When Hf2ZrVO8 (space group No. 65) is calculated with DFT (r2SCAN), the max. atomic spin moment ms is 0.995 Bohr magnetons.
When Gd3Pt7B2 (space group R-3m) is calculated with PBE+U, the max. atomic spin moment ms is 6.930 Bohr magnetons.
We ran DFT-PBE on MnCr2TiO6 (space group No. 146) and found that its max. atomic spin moment ms is 4.580 Bohr magnetons.
We ran DFT-PBE on Ca2Cr15Ga2 (space group R-3m) and found that its max. atomic spin moment ms is 0.000 Bohr magnetons.
When SrVSi3O9 (space group No. 188) is calculated with DFT (r2SCAN), the max. atomic spin moment ms is 0.990 Bohr magnetons.
When a two-dimensional crystal of AlFeP2S6 is calculated with RPBE+U, the max. atomic spin moment ms is 2.968 Bohr magnetons.
We ran DFT (LDA) on Mn2SSe (space group No. 12) (+0.8% axial strain in the [001] direction) and found that its max. atomic spin moment ms is 3.864 Bohr magnetons and its harmonic average of the effective mass of holes over crystal directions is 0.216 mₑ.
When Ba2MnGaO5 (space group No. 46) is calculated with DFT (r2SCAN), the max. atomic spin moment ms is 3.820 Bohr magnetons.
We ran PBE+D3(BJ) on Ag2VF6 (space group No. 164) and found that its max. atomic spin moment ms is 0.953 Bohr magnetons.
When VTaO4 (space group No. 65) is calculated with PBE+U, the max. atomic spin moment ms is 1.877 Bohr magnetons.
When V2SnO6 (space group No. 160) is calculated with PBE+U, the max. atomic spin moment ms is 0.000 Bohr magnetons.
We ran hybrid DFT (HSE06) on spinel mercury chromium sulfide and found that its max. atomic spin moment ms is 3.136 Bohr magnetons. In the lab, it shows an ordered moment of 2.7 μB (for Cr, 1.5 K, neutron powder diffraction).
When Mn4Te3Se (space group No. 166) (uniaxial ε_[0001] = +1.5%, ε⊥ = 0) is calculated with DFT-PBEsol, the max. atomic spin moment ms is 3.958 Bohr magnetons, the strain energy per atom is 0.993 meV per atom and the longitudinal stress in uniaxial tension (+) or compression (−) is 1.387 GPa.
When CuAlSb4O12 (space group No. 10) is calculated with DFT-PBEsol, the max. atomic spin moment ms is 0.136 Bohr magnetons.
We ran PBE+D3(BJ) on WTi2ReS8 (space group No. 156) and found that its max. atomic spin moment ms is 0.420 Bohr magnetons.
We ran DFT-PBEsol on Eu2SnTiO6 (space group No. 123) and found that its max. atomic spin moment ms is 6.562 Bohr magnetons.
We ran PBE+U on GdAuAs2 (space group No. 64) and found that its max. atomic spin moment ms is 6.890 Bohr magnetons.
When CeCrAsS (space group No. 129) is calculated with DFT-PBE, the max. atomic spin moment ms is 2.931 Bohr magnetons.
When Ta2CrN3 (space group No. 174) is calculated with hybrid DFT (HSE06), the max. atomic spin moment ms is 2.170 Bohr magnetons.
We ran DFT-PBE on KMoAl2F6 (space group Fm-3m) and found that its max. atomic spin moment ms is 2.504 Bohr magnetons.
When yttrium chromite (YCrO3) (space group No. 221) is calculated with DFT-PBEsol (remark: not the ground state), the max. atomic spin moment ms is 2.580 Bohr magnetons. In the lab, YCrO3 (orthorhombic perovskite, Pnma) shows an ordered moment of 2.45 μB (for Cr, 12 K, neutron powder diffraction).
When Sr2RuBiO6 (space group No. 225) is calculated with AM05 (remark: not the ground state), the max. atomic spin moment ms is 1.506 Bohr magnetons.
When FeNiCu3Al5 (space group Cm) is calculated with DFT-PBE, the max. atomic spin moment ms is 1.320 Bohr magnetons.
When Nb4VS8 (space group No. 194) is calculated with HSEsol, the max. atomic spin moment ms is 1.710 Bohr magnetons.
When alpha-iron(II) sulfate (uniaxial ε_[100] = +2.4%, ε⊥ = 0) is calculated with PBE+U, the max. atomic spin moment ms is 3.617 Bohr magnetons. Experiment gives unstrained FeSO4 (CrVO4 type, Cmcm) an ordered moment of 4.1 μB (for Fe).
When K2Cr2MnO7 (space group P21) is calculated with DFT (r2SCAN), the max. atomic spin moment ms is 4.370 Bohr magnetons.
We ran HSE03 on cubic perovskite barium ruthenate and found that its max. atomic spin moment ms is 1.583 Bohr magnetons.
When Y3Co13C2 (space group No. 191) is calculated with DFT-PBE, the max. atomic spin moment ms is 1.570 Bohr magnetons.
When CdCl2-type cobalt(II) chloride (space group No. 166) is calculated with rev-vdW-DF2, the max. atomic spin moment ms is 2.481 Bohr magnetons. When it is measured, the ordered moment is 3.1 μB (rhombohedral, for Co, neutron diffraction).
We ran PBE+U on MnCoGe2O6 (space group No. 15) and found that its max. atomic spin moment ms is 4.630 Bohr magnetons.
We ran DFT (r2SCAN) on MnSnCl6 (space group No. 146) ((0001) biaxial strain, ε = +1%) and found that its max. atomic spin moment ms is 4.409 Bohr magnetons.
We ran DFT (r2SCAN) on V4MnO10 (space group No. 12) and found that its max. atomic spin moment ms is 4.500 Bohr magnetons.